Simulation summary

When RuIn3 (P42/mnm) is measured, the Debye temperature is 258 K (single crystal, calorimetric, specific heat). We ran vdW-DF-cx on RuIn<sub>3</sub> [P4<sub>2</sub>/mnm] and found that its longitudinal sound speed is 4.45 km/s, its v<sub>T</sub> is 2.51 km/s and its Debye temperature θ<sub>D</sub> is 294 K.
In the lab, Lu (P63/mmc) shows a longitudinal speed of sound of 2.765 km/s (293 K), a transverse speed of sound of 1.574 km/s (293 K) and a Debye temperature of 185 K (from elastic constants, at 0 K). When Lu [P63/mmc] is calculated with BLYP, the longitudinal sound speed is 2.95 km/s, the v<sub>T</sub> is 1.75 km/s and the Debye temperature θ<sub>D</sub> is 186 K.
Measurements on InSb (F-43m) find a longitudinal speed of sound of 3.8 km/s, a transverse speed of sound of 1.91 km/s (293 K) and a Debye temperature of 202 K. We ran AM05 on zinc-blende InSb and found that its longitudinal sound speed is 3.50 km/s, its v<sub>T</sub> is 1.95 km/s and its Debye temperature θ<sub>D</sub> is 196 K.
When LiCl (Fm-3m) is measured, the longitudinal speed of sound is 5.273 km/s (rock salt, 295 K, Hill average of measured single-crystal constants, ultrasonic pulse), the transverse speed of sound is 3.046 km/s (rock salt, 295 K, Hill average of measured single-crystal constants, ultrasonic pulse) and the Debye temperature is 422 K. When rock-salt LiCl [Fm-3m] is calculated with rVV10, the longitudinal sound speed is 5.62 km/s, the v<sub>T</sub> is 3.29 km/s and the Debye temperature θ<sub>D</sub> is 424 K.
In experiments on TlBr (Pm-3m), the longitudinal speed of sound is 2.139 km/s (CsCl type, single crystal, 300 K, Hill average of single-crystal constants, ultrasonic pulse). When B2 TlBr is calculated with DFT-r2SCAN, the longitudinal sound speed is 2.28 km/s.
We ran PBE+U on Li<sub>2</sub>MoO<sub>4</sub> [R-3] and found that its longitudinal sound speed is 4.77 km/s, its v<sub>T</sub> is 2.49 km/s and its Debye temperature θ<sub>D</sub> is 341 K.
Measurements on ZrNi5 (F-43m) find a Debye temperature of 485 K (AuBe5 type). We ran MS2 on AuBe5-type ZrNi5 [F-43m] and found that its longitudinal sound speed is 6.24 km/s, its v<sub>T</sub> is 3.46 km/s and its Debye temperature θ<sub>D</sub> is 499 K.
As measured, KI (Fm-3m) has a longitudinal speed of sound of 2.57 km/s (298 K), a transverse speed of sound of 1.375 km/s (rock salt, single crystal, 300 K, Hill average of single-crystal constants, ultrasonic pulse) and a Debye temperature of 132 K (rocksalt, calorimetric, low-temperature limit). We ran r2SCAN+D3 on B1 KI and found that its longitudinal sound speed is 2.69 km/s, its v<sub>T</sub> is 1.49 km/s and its Debye temperature θ<sub>D</sub> is 133 K.
Experiment gives Mo3Sb7 (Im-3m) a Debye temperature of 283 K (polycrystal, calorimetric, relaxation calorimetry). We ran revPBE on Mo<sub>3</sub>Sb<sub>7</sub> [Im-3m] and found that its longitudinal sound speed is 4.57 km/s, its v<sub>T</sub> is 2.51 km/s and its Debye temperature θ<sub>D</sub> is 293 K.
Experimentally, Ca2CuO3 (Immm) has a Debye temperature of 521 K (single crystal, calorimetric, heat capacity). When Ca<sub>2</sub>CuO<sub>3</sub> [Immm] is calculated with MS2, the longitudinal sound speed is 7.08 km/s, the v<sub>T</sub> is 4.03 km/s and the Debye temperature θ<sub>D</sub> is 565 K.
Measurements on CdF2 (Fm-3m) find a longitudinal speed of sound of 4.829 km/s (fluorite, 295 K, Hill average of single-crystal constants, ultrasonic pulse), a transverse speed of sound of 2.26 km/s (fluorite, 295 K, Hill average of single-crystal constants, ultrasonic pulse) and a Debye temperature of 328 K. We ran DFT (LDA) on fluorite CdF2 [Fm-3m] and found that its longitudinal sound speed is 5.10 km/s, its v<sub>T</sub> is 2.31 km/s and its Debye temperature θ<sub>D</sub> is 330 K.
Measurements on WC (P-6m2) find a longitudinal speed of sound of 7.18 km/s (ceramic, 98.5% dense, sound velocity measurement), a transverse speed of sound of 4.4 km/s (ceramic, 98.5% dense, sound velocity measurement) and a Debye temperature of 493 K (hexagonal, calorimetric, computed per mole of metal atoms, not per mole of all atoms, low-temperature specific heat). When hexagonal WC [P-6m2] is calculated with revPBE, the longitudinal sound speed is 6.97 km/s, the v<sub>T</sub> is 4.25 km/s and the Debye temperature θ<sub>D</sub> is 633 K.
As measured, ZnS (F-43m) has a longitudinal speed of sound of 5.4 km/s (from the elastic moduli and density), a transverse speed of sound of 2.776 km/s (295 K, Voigt-Reuss-Hill average of measured elastic constants) and a Debye temperature of 315 K (cubic, 300 K). We ran OFR2 on zinc-blende ZnS [F-43m] and found that its longitudinal sound speed is 5.41 km/s, its v<sub>T</sub> is 2.84 km/s and its Debye temperature θ<sub>D</sub> is 349 K.
In the lab, Nd2Zr2O7 (Fd-3m) shows a Debye temperature of 514 K (pyrochlore, powder, calorimetric, heat capacity). We ran PBE+D3 on Nd2Zr2O7 [Fd-3m] and found that its longitudinal sound speed is 6.73 km/s, its v<sub>T</sub> is 3.76 km/s and its Debye temperature θ<sub>D</sub> is 518 K.
In the lab, Ti (P63/mmc) shows a longitudinal speed of sound of 6.1 km/s (isotropic), a transverse speed of sound of 3.12 km/s and a Debye temperature of 430 K (approximate). We ran DFT-PBE on α-Ti and found that its longitudinal sound speed is 6.20 km/s, its v<sub>T</sub> is 3.23 km/s and its Debye temperature θ<sub>D</sub> is 415 K.
Experiment gives V2CAs (P63/mmc) a Debye temperature of 444 K (211 MAX phase, calorimetric). When V<sub>2</sub>CAs [P6<sub>3</sub>/mmc] is calculated with r2SCAN+rVV10, the longitudinal sound speed is 7.70 km/s, the v<sub>T</sub> is 4.45 km/s and the Debye temperature θ<sub>D</sub> is 644 K.